Calculated properties

formula & space group & case & theory & atomic volume [Å³ per atom] & measured \\
\hline
magnesium iron oxide MgFeO$_2$ & P4/mmm & - & MACE-MPA-0 (machine-learned potential) & 10.6 & - \\
Cu3N & Pm-3m & - & LDA & 13.1 & volume = 13.87 Å³/atom (diffraction) \\
indium copper iron sulfide InCuFe$_2$S$_4$ & I$\bar{4}$2m & - & PBEsol & 18.9 & - \\
cadmium aluminum oxide (CdAl$_2$O$_4$) & P2$_1$/m & (001) plane strained biaxially by -2% & r2SCAN & 9.9 & - \\
Ag-Co-Ni compound AgCo$_4$Ni$_3$ & P3m1 & (0001) plane strained biaxially by -2.25% & EAM (force field) & 11.6 & - \\
C$_{10}$H$_8$Cl$_2$CuI$_2$N$_2$ & P$\bar{1}$ & +1% [100] uniaxial strain & rVV10 & 13.4 & unstrained C10H8Cl2CuI2N2 (P-1): volume = 13.66 Å³/atom (120 K, diffraction) \\
ordered PbS$_{0.2}$Se$_{0.6}$Te$_{0.2}$ & I4mm & - & PBEsol & 29.0 & - \\
W3Si2 & P4/mbm & +2% biaxial strain in the (001) plane & PET-OMat-S (machine-learned potential) & 14.8 & - \\
ordered Hf$_{0.5}$Zr$_{0.5}$CuGa & P$\bar{6}$m2 & P$\bar{6}$m2 ordered phase, 75% dissimilar pairs & PET-OMAD-S (machine-learned potential) & 16.0 & - \\
ordered In$_{0.4}$Al$_{0.6}$N & R3m & - & PBEsol & 12.4 & - \\
W-Ru-Ni compound W$_2$Ru$_3$Ni & Cm & - & r2SCAN & 13.9 & - \\
Bi$_2$AlS$_4$I & C2/m & - & LDA & 24.3 & - \\
copper mercury aluminum telluride CuHg$_2$AlTe$_4$ & Pmn2$_1$ & -3% [100] uniaxial strain & PBEsol & 30.0 & - \\
SrBi$_4$O$_6$Br$_2$ & I4/mmm & - & rVV10 & 19.8 & - \\
Pd-Cd compound Pd$_3$Cd & Pm$\bar{3}$m & - & PET-MAD-S 1.6 (machine-learned potential) & 15.8 & - \\
niobium molybdenum boride NbMoB$_2$ & Amm2 & - & MACE-MPA-0 (machine-learned potential) & 11.0 & - \\